Calculated properties

Within HISS, C12H16NiO2Se8 (space group P-1) is found to have a calculated smallest direct gap of 0.769 eV. BaGe₃O₄ (space group P6̄2c, #190) (+0.8% biaxial strain in the (10-10) plane) was studied in PBEsol, where its calculated smallest direct gap equals 2.110 eV. Within GW (G0W0 from PBE), Rb2NaNF6 (space group Fm-3m) is found to have a calculated smallest direct gap of 5.718 eV. Within PBEsol, alpha-V₂O₅ (+4.5% shear strain between [001] and [010]) is found to have a calculated smallest direct gap of 2.018 eV. In experiments on unstrained V2O5 (Pmmn), the smallest direct gap is 2.3 eV (powder, diffuse reflectance). Mg₂Cd₃ZnS₆ (space group P2/m, #10) (-3% uniaxial strain along [001], other dimensions held) was studied in HSE06@PBE (remark: doubtful: the cell's symmetry or starting geometry may have kept it from a lower structure), where its calculated smallest direct gap equals 1.798 eV. ordered Mg₀.₂₅Cd₀.₂₅Hg₀.₅S (space group R3m, #160) was studied in PBEsol, where its calculated smallest direct gap equals 0.275 eV. Ag₄CuAuNb₂Te₈ (space group I4̄m2, #119) (at 4.5 GPa) was studied in HSE06, where its calculated smallest direct gap equals 1.794 eV. Within LDA, Zr3TiS8 (space group R-3m) (at 3 GPa) (remark: doubtful: the gap is so narrow that the bands may be crossed or inverted) is found to have a calculated smallest direct gap of 0.059 eV.